Simulation summary

| Formula | Symmetry | System | Functional | Result | measured |
|---|---|---|---|---|---|
| tetragonal perovskite BaTiO3 | - | (100) in-plane biaxial strain of +1.5% | B3LYP | computed bandgap energy 3.5 eV | unstrained BaTiO3 (tetragonal, P4mm): band gap 3.2 eV (approximate) |
| rock-salt HfN | - | (001) in-plane biaxial strain of -2.4% | DFT-r2SCAN | average volume per atom 11 Å³/atom | unstrained HfN (Fm-3m): volume 11.53 Å³/atom (diffraction) |
| ZrPtGe | F-43m | - | GLLB-SC | m_h* (harmonic average over directions) 0.344 m_0 | - |
| ferroelectric orthorhombic HfO2 | - | +2% strain applied along the [100] axis | HSE06@PBE | computed lowest direct bandgap 6.505 eV | unstrained HfO2 (phase not stated): smallest direct gap 5.9 eV |
| Ga7Te10 | R32, rhombohedral | (0001) in-plane biaxial strain of -1% | DFT-PBE | m_h* (harmonic average over directions) 2.007 m_0; energy difference ΔE with respect to the unstrained lattice 0.975 meV per atom; average in-plane stress (σ_xx + σ_yy)/2 (tensile > 0) -0.359 GPa | - |
| CaNdV2O5 | P4/mmm, tetragonal | - | DFT-PBEsol | maximum local spin moment 2.978 μ_B | - |
| TiPt7Si5Ge3 | Pm, monoclinic | - | DFT-PBE | density of states within about 0.4 eV of the Fermi energy 0.398 states/eV per atom | - |
| Fe6Co2PtNi3 | Pm, monoclinic | +2.4% (001) biaxial strain, out-of-plane dimension fixed | EAM (force field) | energy difference ΔE with respect to the unstrained lattice 12.36 meV per atom; average in-plane stress (σ_xx + σ_yy)/2 (tensile > 0) 6.745 GPa | - |
| ScZr3Si4 | Imm2, orthorhombic | (001) in-plane biaxial strain of +3% | DFT (LDA) | density of states within about 0.2 eV of the Fermi energy 0.508 states/eV per atom | - |
| HgBr | I4/mmm, tetragonal | under +3.38% shear between [110] and [001] | r2SCAN+D3(BJ) | computed lowest direct bandgap 2.857 eV | - |
| Ba2HfZrP4 | P4mm, tetragonal | - | MACE-MPA-0 (machine-learned potential) | wavenumber of the lowest-lying optical phonon at the Brillouin zone centre (negative if imaginary) 44.39 cm⁻¹ | - |
| Ca2HfZrO6 | Fm-3m, cubic | - | DFT-HSE06 | computed lowest direct bandgap 5.096 eV | - |
| K3Ta2NbO9 | P4/mmm, tetragonal | under +4.5% shear between [100] and [001] | DFT-PBEsol | computed bandgap energy 1.6 eV | - |
| HoCoCd2Ga3 | P-4m2, tetragonal | (001) in-plane biaxial strain of -1.5% | MACE-MPA-0 (machine-learned potential) | average volume per atom 19 Å³/atom | - |
| Ru3Ir2Co | P-3m1, trigonal | - | DFT-PBEsol | density of states within about 0.2 eV of the Fermi energy 1.057 states/eV per atom; spin polarization ratio near the Fermi energy -7.00 %; maximum local spin moment 1.269 μ_B | - |
| ScTaO4 | Pc, monoclinic | - | DFT-HSE06 | computed bandgap energy 4.7 eV | - |